Crystal	Symmetry	Case	expt.	Functional	Remark	Mean atomic volume [Å³ per atom]
Ba3Sb2P4	C2/c, #15	-	-	SevenNet-0 (machine-learned potential)	doubtful: it relaxed to a cell whose proportions differ from the given one's by over 8%	31.1
YCu4Al2	I4/mmm	-3.6% biaxial strain in the (001) plane	-	GAM	-	14.5
SbSeO	I4/mmm	-	-	MS0	-	19.2
CsRbCd2SbP	P-3m1, #164	-	-	PET-OMat-S (machine-learned potential)	-	36.9
Cu2ZnSi2	C2/m	+1% biaxial strain in the (001) plane	-	MACE-MPA-0 (machine-learned potential)	-	15.2
Ti5CuNi2	P4/mmm	-	-	MACE-MPA-0 (machine-learned potential)	-	14.4
L10 AuCu	P4/mmm, #123	uniaxially strained by -0.8% along [110]	unstrained AuCu (P4/mmm): volume 14.39 Å³/atom (diffraction)	TPSS	-	14.5
SrGa2	P6/mmm	-	-	DFT-LDA	-	24.3
Mg4Zr4CuPd7	Cm, #8	-	-	SevenNet-0 (machine-learned potential)	-	18.2
2H-GaAs	-	biaxially strained by +1.5% in the (11-20) plane	unstrained GaAs (F-43m): volume 22.59 Å³/atom (diffraction)	GGA-PBEsol	-	23.2
AuScBrI3	P1	-	-	vdW-DF2	-	44.1
MgPbSe2	C2/m, #12	-	-	DFT-LDA	-	24.3